According to PBE, a (001)-oriented surface of clausthalite (PbSe) (18.6 Å thick layer) has a mean nearest-neighbour distance of 2.927 Å, a film thickness measured between the outermost atomic centers of 15.46 Å and a separation of the closest pair of atoms of 2.887 Å.
At the r2SCAN level, the point defect As_{In} (q = 0) in wurtzite InAs (36-atom simulation cell, As-rich chemical potentials) shows a ΔEf of 1.22 eV.
According to r2SCAN, demicheleite-(I) (BiSI) has a lattice parameter a of 8.773 Å, a lattice parameter b of 4.197 Å, a c lattice constant of 10.68 Å, a density of 6.213 g/cc, a mean nearest-neighbour distance of 2.796 Å and a separation of the closest pair of atoms of 2.588 Å. Measurements on BiSI (Pnma) find a = 8.516, b = 4.176, c = 10.264 Å (powder, 300 K, synchrotron XRD, on the paper's own axes) and a density of 6.6 g/cm³ (paraelectric phase I).
At the PET-MAD-S 1.6 (machine-learned potential) level, the point defect In_{Hf} in HfWSTe3 (space group P3m1, no. 156) (1-in-4 replacement) (remark: doubtful: it includes the strain energy of another functional's geometry) shows a substitution energy of 2.83 eV.
According to PBEsol, the point defect Li_{i} (q = 0) in GeTiO4 (space group Cmmm, no. 65) (24-atom cell, μi = μi(pure element)) has a ΔEf of -1.17 eV.
According to PBEsol, the (10-10) surface of wurtzite ZnTe (space group P63mc) (7.4 Å film) has a calculated E_gap of 1.78 eV. When ZnTe (P63mc) is measured, the band gap is 2.3 eV (nanostructure, micro-photoluminescence of single nanowires at room temperature).
At the AM05 level, the point defect C_{N} (site 2 of 4) in ordered Ga0.25Al0.75N (space group P3m1, no. 156) (+3% biaxial strain in the (0001) plane, 1/16 doping) shows a calculated maximum gap around the Fermi energy of 2.703 eV and a calculated electronic gap between occupied and empty levels of 0.000 eV. Measurements on Ga0.25Al0.75N (alloy, wurtzite, P63mc) find a band gap of 5.25 eV (film, 300 K, deep-UV photoluminescence).
At the r2SCAN level, the point defect V_{Se} (q = 0) (next to 2 Ti and 1 Zr) in ordered Zr0.5Ti0.5Se2 (space group P2/m, no. 10) (biaxial ε∥ = +2.4% on (100), 24 atoms/cell) shows an electronic density of states near the Fermi level (within about 0.4 eV) of 0.367 states/eV per atom.
At the HSE06@PBE level, Ga2InP3 (11-20) (space group P3m1, no. 156) (5.9 Å thick layer) shows a calculated smallest valence-to-conduction band gap at the same k-point of 1.422 eV.
At the RPBE level, hexagonal Na3Sb (0001) (14.2 Å thick layer) shows an E_vac − E_VBM of 2.74 eV. When Na3Sb (P63/mmc) is measured, the ionisation energy is 3.1 eV (film, photoelectric threshold energy, photoemission threshold).
At the HSE06 level, Sb substituting for S (next to 4 Zn) in HgZn3S2Se2 (space group Amm2) (12.5% Sb) (remark: doubtful: a missing or small moment may come from starting with too little spin, or none) shows a calculated electronic gap between occupied and empty levels of 0.000 eV, a net μ_spin per cell of 0.000 μ_B and a max. atomic spin moment ms of 0.000 μ_B.
According to PBE, Al4GaPSb4 (space group R3m, no. 160) (remark: doubtful: it includes the strain energy of another functional's geometry) has an E_f of -0.21 eV per atom.
According to PBE, the point defect O_{N} (site 2 of 2) in Hf5C2N3 (space group C2/m, no. 12) (1-in-9 replacement) has an electronic density of states near the Fermi level (within about 0.4 eV) of 0.242 states/eV per atom.
According to LDA, Mo2Ti (010) (space group Fmmm, no. 69) (4.6 Å thick layer) has an electron work function of 4.92 eV.
According to PET-OMat-S (machine-learned potential), the point defect V_{Pb} (q = 0) (site 2 of 2) in SnPb4Te5 (space group C2/m, no. 12) (30-atom cell, μi = μi(pure element)) has a ΔEf of 1.21 eV.
According to PBE, the point defect V_{Zn} (q = 0) in Zn4S3O (space group P-43m, no. 215) (32-atom host supercell) has an avg. 1NN radial relaxation around the defect (+ outward, − inward) of 0.036 Å and a displacement d_max of the most displaced host atom of 0.352 Å.
According to LDA, GaAlSc (space group Imma, no. 74) has an electronic density of states near the Fermi level (within about 0.4 eV) of 0.515 states/eV per atom.
At the PBE level, the point defect Ni_{Al} (q = 0) in AlNi (space group R-3m, no. 166) (32-atom host supercell) shows an electronic density of states near the Fermi level (within about 0.4 eV) of 0.571 states/eV per atom.
According to PBE, Ga2In3P3As2 (space group Imm2, no. 44) has a lattice parameter a of 4.138 Å, a lattice parameter b of 4.147 Å, a c lattice constant of 29.47 Å, a density of 4.771 g/cc, a mean nearest-neighbour distance of 2.524 Å and a separation of the closest pair of atoms of 2.439 Å.
At the LDA level, ordered HfSe1.5Te0.5 (space group P3m1, no. 156) shows an electronic density of states near the Fermi level (within about 0.4 eV) of 0.173 states/eV per atom.
According to PBE, Zr2CaBaO6 (space group Imm2, no. 44) has a calculated smallest valence-to-conduction band gap at the same k-point of 3.736 eV.
According to SevenNet-l3i5 (machine-learned potential), SnGeSi4O12 (space group C2, no. 5) has a cell volume per atom of 14.2 A^3/atom.
According to PBEsol, a (100)-oriented film of TiO2 (with a thickness of about 14 Å) has a conduction band minimum below the vacuum level of 5.45 eV.
According to r2SCAN, the point defect V_{Ti} (q = 0) in AlTi2N MAX phase (32-atom host supercell) has an electronic density of states near the Fermi level (within about 0.4 eV) of 0.413 states/eV per atom.
At the PET-OMat-S+D3(BJ) (machine-learned potential) level, a nanosheet of Ga3In3Se2Te4 (space group Cm, no. 8) (2 monolayers) shows a cleavage energy of 0.29 J/m².
According to PBEsol, the point defect V_{Sn} (q = 0) in SnNaSb (space group P63mc, no. 186) (24-atom host supercell) (remark: doubtful: the moment doesn't fit the electron count, so bands are partly filled on this k-mesh) has a net μ_spin per cell of 0.710 μ_B and a max. atomic spin moment ms of 0.088 μ_B.
At the PBEsol level, ordered Mg0.75Zn0.25S (space group P-6m2, no. 187) shows a lattice parameter a of 4.220 Å, a c lattice constant of 10.57 Å, a density of 2.715 g/cc, a mean nearest-neighbour distance of 2.436 Å and a separation of the closest pair of atoms of 2.436 Å.
At the PBEsol level, NbGe2 (space group P6222) shows an E_f of -0.46 eV per atom. In experiments on NbGe2 (P6222), the formation enthalpy is -87.1 kJ/mol (hexagonal, 298 K, derived from disproportionation temperature and thermodynamic data).
At the r2SCAN level, CuPt-ordered In0.5Ga0.5As (11-20) (8.3 Å thick layer) shows a conduction band minimum below the vacuum level of 3.82 eV.
At the r2SCAN level, In8O11N (space group P1, no. 1) (distant dopant pair) shows a lattice parameter a of 7.904 Å, a lattice parameter b of 7.914 Å, a c lattice constant of 7.975 Å and a minimum distance between the two nitrogen atoms of 4.292 Å.
At the PBEsol level, a nanosheet of Sn5GeS3Se3 shows an E_f of -0.34 eV per atom.
According to PET-OMat-S (machine-learned potential), a neutral P vacancy (next to 3 Ga and 1 In) in InGaP2 (space group P3m1) (36-atom cell, from the pure elements) has a ΔEf of 2.75 eV.